formula  symmetry  case  functional  remark  result  measured
TiTaRu₂  P4/mmm, No. 123  ε_[001] = +1%, uniaxial  SevenNet-l3i5 (machine-learned potential)  -  energy relative to the unstrained cell 0.357 meV/atom; uniaxial stress, positive in tension 0.711 GPa  -
Ba₅OSe₄  I4/mmm, No. 139  -  DFT (PBEsol)  -  density 5.107 g/cm³; mean distance to the nearest neighbour 3.051 Å; lattice constant a 4.573 Å; lattice constant c 31.67 Å; mean distance from the Ba site to its first shell of neighbours 3.182 Å  -
magnesium germanium nitride (MgGeN₂)  P3m1, No. 156  (0001) plane strained biaxially by +0.5%  DFT (PBE)  -  lattice constant a 3.260 Å; lattice constant c 5.396 Å; density 4.177 g/cm³; mean distance to the nearest neighbour 1.897 Å; shortest distance from N to its first shell of neighbours 1.776 Å; longest distance from N to its first shell of neighbours 2.170 Å  unstrained MgGeN2 (Pna21): density 4.41 g/cm³ (X-ray density, X-ray powder diffraction)
rock-salt cesium iodide  -  -  r2SCAN meta-GGA  -  volume 59.2 Å³/atom  CsI (Pm-3m): volume 47.62 Å³/atom (diffraction)
B2 cobalt aluminide  Pm-3m, No. 221  under 15 GPa pressure  DFT-LDA  -  density of states within about 0.2 eV of the Fermi level 0.353 states/eV per atom; mean Fermi velocity 3.643 10⁵ m/s  -
ScAlIn₂N₄  P2/m, No. 10  (001) plane strained biaxially by -1%  DFT (PBE)  -  volume 11.4 Å³/atom  -
AgCuO  Cmme, No. 67  -  DFT (PBE)  -  hole mass (harmonic mean over directions) 0.403 m_e  -
SnGeO₂  Cmc2₁, No. 36  under 3 GPa pressure  optB88-vdW  -  volume 15.7 Å³/atom  -
cobalt(II) selenide (CoSe)  Cmcm, No. 63  (001) plane strained biaxially by -1%  DFT (PBE)  -  lattice constant a 3.590 Å; lattice constant b 6.211 Å; lattice constant c 5.249 Å; density 7.826 g/cm³; mean distance to the nearest neighbour 2.450 Å; shortest distance from Se to its first shell of neighbours 2.450 Å  unstrained CoSe (phase not stated): density 7.65 g/cm³ (hexagonal)
Lu3CuS3Te2  P-62m  -  DFT-LDA  -  hole mass (harmonic mean over directions) 0.541 m_e  -
CdAs  Pbca, No. 61  -  PET-MAD-S 1.6 (machine-learned potential)  -  formation energy -0.16 eV/atom  -
Mo₄Ag  Fmmm, No. 69  -  optB88-vdW  doubtful: it includes the strain energy of another functional's geometry  formation energy 0.19 eV/atom  -
cubic CaTiO3  Pm-3m  -  B3LYP  -  computed band gap 3.61 eV  CaTiO3 (Pnma): band gap 3.4 eV (n-type)
titanium dioxide (TiO₂)  P4₂/nmc, No. 137  -  DFT (PBEsol)  -  lowest optical phonon at the zone centre (negative if imaginary) -101.9 cm⁻¹; mean electronic relative permittivity 8.083; long-wavelength refractive index (mean over directions) 2.843; birefringence (extraordinary less ordinary index) -0.447  TiO2 (phase not stated): refractive index 2.9 (at 488 nm, 298 K); TiO2 (rutile, P42/mnm): electronic permittivity 7.37 (weighted mean over directions), size of the birefringence 0.279 (single crystal, at 650 nm)
TiSiC₂  P3m1, No. 156  -  DFT (PBE)  -  electron effective mass 0.78 m_e  -
K₂TaVO₆  Amm2, No. 38  (001) plane strained biaxially by -0.75%  PET-OMAD-S (machine-learned potential)  -  energy relative to the unstrained cell 1.339 meV/atom; mean in-plane stress, positive in tension -2.355 GPa  -